Simulation summary

Crystal & Space group & System & Theory & Remark & Result & lab value \\
\hline
cubic BaTiO3 & Pm-3m & - & r²SCAN+D3(BJ)-ATM & without LO-TO splitting & ω_max(Γ) 474 1/cm & BaTiO3 (P4mm): highest zone-centre phonon 515 cm⁻¹ (single crystal, Raman) \\
NaFeP & P4/nmm & at a pressure of 1.5 GPa & r2SCAN & - & relative change in volume ΔV/V0 -2.366 % & - \\
TiCoSi & Pnma & -2.4% biaxial strain in the (001) plane, other dimensions held & MGGAC & - & electronic DOS in a window of about ±0.4 eV centered on the Fermi energy 0.683 states/eV per atom & - \\
Zn2Sc3AlO8 & R-3m & - & PBEsol & - & hole effective mass (harmonic mean over directions) 0.973 m_0 & - \\
MoReS4 & Pmmn & - & HSE06+D3(BJ) & - & computed band-gap energy 0.00 eV & - \\
InAl3P3N & Pmm2 & - & r2SCAN & - & cell volume per atom 18.4 A^3/atom & - \\
HgSb2SeSCl2 & Cm & -1% (100) biaxial strain & HSE06 & - & lattice constant a 15.40 Å; length of lattice vector b 3.883 Å; c 7.621 Å; crystallographic density Dx 4.812 g cm⁻³; mean nearest-neighbor separation 2.739 Å; distance from mercury to the closest atom in its first coordination shell 3.506 Å & - \\
Ti2Nb2CrN5 & R-3m & R-3m order with 29% unlike pairs & HISS & - & computed band-gap energy 0.00 eV & - \\